compound, symmetry, system, functional, remark, calculated band gap [eV], expt.
α-NaAlO2, "R-3m, no. 166", "+1% [1-100] uniaxial strain, lateral dimensions fixed", PBE0@PBE, -, 7.1, -
SrGa2Se4, "Cccm, no. 66", -, DFT (r2SCAN), -, 2.2, -
Al4As3Sb, "Pmm2, no. 25", -, DFT (r2SCAN), -, 1.2, -
zinc-blende TiC, "F-43m, no. 216", -, hybrid DFT (HSE06), -, 1.1, -
wurtzite MgTe, -, -1.2% equibiaxial strain in (0001), GW (G0W0@PBEsol), -, 3.7, "unstrained MgTe (β, wurtzite, P63mc): band gap = 3.49 eV (direct)"
HfTi3N4, "Cmmm, no. 65", +2% equibiaxial strain in (100), DFT (r2SCAN), -, 0.0, -
InS, "R3m, no. 160", -, GLLB-SC, -, 1.7, "InS (Pnnm): band gap = 1.9 eV (single crystal, 300 K, optical measurements)"
Ge2SiN4, P21/m, "+1.5% biaxial strain in the (001) plane, other dimensions held", DFT (LDA), -, 3.1, -
Pb2TiSnO6, "Amm2, no. 38", -, DFT (PBEsol), -, 2.2, -
BaSnHf2O6, "P4/mmm, no. 123", -, HSE06@PBE, -, 4.3, -
Sr2ZrRuO6, "I4/m, no. 87", "ε_[001] = +2.4%, uniaxial", DFT (PBEsol), -, 0.0, -
Sr2HfSnO6, "P4/m, no. 83", +2% equibiaxial strain in (001), HSE06@PBE, -, 5.0, -
Al4AsP3, "P-43m, no. 215", -0.75% equibiaxial strain in (111), GW (G0W0@PBE), -, 1.9, -
SiGe9, "Imm2, no. 44", -, GFN1-xTB (tight binding), doubtful: the gap is so narrow that the bands may be crossed or inverted, 0.1, -
Cs3BrI2, "P4/mmm, no. 123", -, GW (G0W0@PBE), -, 6.0, -
Na2ClI, "Amm2, no. 38", -, GW (G0W0@PBEsol), -, 5.3, -
HgZnS2, "R3m, no. 160", -, DFT (LDA), -, 0.3, -
wurtzite AlP, P63mc, -, GW (G0W0@LDA), -, 2.8, AlP (F-43m): band gap = 2.45 eV (300 K)
Ru5Co3Al8, "Pmmm, no. 47", +2.25% shear deformation between [010] and [001], optB88-vdW, -, 0.0, -
hexagonal BN, -, -2.4% equibiaxial strain in (0001), HSE06@PBE, -, 5.0, "unstrained BN (hexagonal, P63/mmc): band gap = 5.96 eV"
zinc-blende ZnSe, F-43m, -, GW (G0W0@PBE), -, 2.4, band gap = 2.6 eV (300 K)
zinc-blende InP, F-43m, "+2% biaxial strain in the (001) plane, other dimensions held", PBE0@PBE, -, 1.7, unstrained InP (F-43m): band gap = 1.35 eV (300 K)
VWS2Se2, "P3m1, no. 156", -, r²SCAN+rVV10, -, 0.0, -
CdI2-type MgI2, P-3m1, -, PBE+D3(BJ), -, 3.5, -
In3GaSe4, "P3m1, no. 156", -1% equibiaxial strain in (10-10), HSE06@PBE, -, 0.9, -
PbLaTi2O6, R32, on the lattice of PbLaFe2O6, DFT (PBEsol), -, 0.0, -
cubic KCdF3, Pm-3m, -, GW (G0W0@PBE), -, 6.2, -
V6GaGe, "Pm-3, no. 200", +2% equibiaxial strain in (001), DFT (PBEsol), -, 0.0, -
InAl3O6, R3, R3 order with 50% unlike pairs, DFT (PBE), -, 3.5, -
SrSnO3, "Imma, no. 74", +0.75% equibiaxial strain in (001), DFT (LDA), -, 1.5, "unstrained SrSnO3 (perovskite, Pnma): optical gap = 4.06 eV"
GdFe4Al8, "I4/mmm, no. 139", -, DFT (r2SCAN), -, 0.0, -
NiAg3, "P4/mmm, no. 123", "ε_[110] = -1%, uniaxial", WC, -, 0.0, -